Calculated properties

crystal	symmetry	system	theory	result	measured
W2TaN3	P-3m1, No. 164	at 9 GPa	DFT (r2SCAN)	lattice constant a 3.104 Å; lattice constant c 7.312 Å; density 16.07 g/cm³; mean distance to the nearest neighbour 2.151 Å; mean distance from the W site to its 6 nearest neighbours 2.175 Å	-
thiospinel nickel cobalt sulphide	-	-	DFT (PBEsol)	lattice constant a 9.193 Å; density 5.211 g/cm³; mean distance to the nearest neighbour 2.159 Å	a = 9.384 Å (powder)
Ti2Ta2Ru5Al	Amm2	-	DFT (r2SCAN)	lattice constant a 3.103 Å; lattice constant b 4.369 Å; lattice constant c 21.81 Å; density 11.12 g/cm³; mean distance to the nearest neighbour 2.642 Å; shortest distance from Ru to its first shell of neighbours 2.613 Å	-
Bi2Ni2TiMg	R3m, No. 160	+1% biaxial strain parallel to (0001)	DFT (PBEsol)	lattice constant a 4.336 Å; lattice constant c 20.99 Å; density 8.857 g/cm³; mean distance to the nearest neighbour 2.569 Å; shortest distance from Mg to its first shell of neighbours 2.689 Å; longest distance from Mg to its first shell of neighbours 3.064 Å	-